compound	symmetry	case	theory	calculated min. direct gap [eV]	expt.
Ba2BiTaO6	R-3	-1.5% biaxial strain in the (10-10) plane	PBE	2.342	Ba2BiTaO6 (R-3): band gap = 3.2 eV (film, 40 nm, optical absorption)
NaCl	-	-	GW (G0W0@PBE)	7.956	band gap = 8.5 eV (NaCl type)
Sc3GaO6	R3	(11-20) plane strained biaxially by -3%	PBEsol0	6.952	-
KCaZrTaO6	F-43m	at 2 GPa	r2SCAN	3.269	-
rocksalt MgS	-	(001) plane strained biaxially by -2%	GW (G0W0@PBEsol)	5.356	-
GeSi5	Imm2	external pressure of 2 GPa	HSE06@PBE	1.583	-
Mg2CdZn3Se6	P3m1	-0.5% biaxial strain in the (11-20) plane	PBE0@PBE	2.801	-
Na2O	Pn-3m	-	GW (G0W0@PBE)	1.213	-
CaSrZr2O6	Pmm2	-	PBE0+D3(BJ)	5.974	-
InGa2AlO6	R3	uniaxial strain ∥ [1-100]: +1%	HSE06@PBE	4.502	-
Na2PtO2	Immm	+2.4% (001) biaxial strain, out-of-plane dimension fixed	LDA	1.524	-
CdHgZn2S4	Cm	at 3 GPa	PBE	0.905	-